Computed values

Calculations on RuInSr₂O₆ (space group P2₁/c, monoclinic) with r²SCAN yield a formation enthalpy of -2.22 eV per atom.
With r²SCAN, we obtain for the (0 0 1) face of Be₁₅Au₂₂Ir₁₀ (space group P2/m, monoclinic) an adsorption energy of intact H₂O (r²SCAN) of -0.24 eV.
With r²SCAN, we obtain for magnesium monoxide (space group P6₃/mmc, hexagonal) a theoretical density of 3.59 g/cm3, a formation energy with respect to competing phases of 33 meV/atom and a cohesive energy per atom of 5.22 eV per atom. Experiment gives MgO (Fm-3m) a cohesive energy of 1013 kJ/mol, or 5.25 eV per atom (sum over several changes of state). Experiment gives MgO (periclase, Fm-3m) a density of 3.58 g/cm³ (298 K).
With r²SCAN, we obtain for RhNaS₂ (space group R3̄m, rhombohedral) an incompressibility of 74 GPa.
With r²SCAN, we obtain for Zr₂Ga₄Sc₃NaN₁₀ (space group R3m, rhombohedral) a modulus of rigidity (G) of 96 GPa and a modulus of elasticity in tension of 243 GPa.
With r2SCAN+rVV10, we obtain for Pt₃Mg (space group Pm3̄m, cubic) a formation enthalpy of -0.60 eV per atom. Experimentally, it has a formation enthalpy of -178 kJ/mol, or -0.4612 eV/atom (powder, 298 K, solution calorimetry in tin).
Calculations on AgBa₁₈N₆F₁₇ (space group P1, triclinic) with r2SCANh yield a formation enthalpy of -2.73 eV per atom.
With r2SCAN+rVV10, we obtain for ReN₂H (space group R3m, rhombohedral) an average volume per atom of 8.8 Å3/atom.
With HSE, we obtain for Al₁₁Ga₄Li₅O₁₀N₁₀ (space group Pmc2₁, orthorhombic) a computed direct gap E_g^dir of 3.95 eV, a computed E_g^SOC of 3.95 eV, a theoretical density of 3.62 g/cm3 and a formation energy with respect to competing phases of 21 meV/atom.
Calculations on Au₂HgSiTe₄ (space group P4̄, tetragonal) with r2SCAN+rVV10 yield an average volume per atom of 30.5 Å3/atom.
Calculations on TaBa₄N₄ (space group P1̄, triclinic) with r²SCAN yield an average volume per atom of 23.1 Å3/atom.
Calculations on ScGaO3 (space group P63/mmc) with r²SCAN yield a formation enthalpy of -2.96 eV per atom.